Crystal, Symmetry, Case, Functional, Result, measured
VNiSi, F-43m, same cell size and shape as TaNiSi, LDA, DOS within ~0.2 eV of E_F 1.458 states/eV per atom; average v_F 1.180 10⁵ m/s; spin polarisation near the Fermi level 82.99 %; maximum spin magnetic moment on a single atom 0.742 Bohr magnetons, -
MgHg2S3, Pmn21, -, HSE06@PBE, "theoretical direct gap E_g,dir 1.205 eV", -
Ni2In3, P-3m1, -, MS2, volume per atom 17 Å^3/atom, volume 17.65 Å³/atom (diffraction)
NaCrMo2O8, C2/c, -, PBE+U, total magnetic moment per atom 0.0 μB/atom, -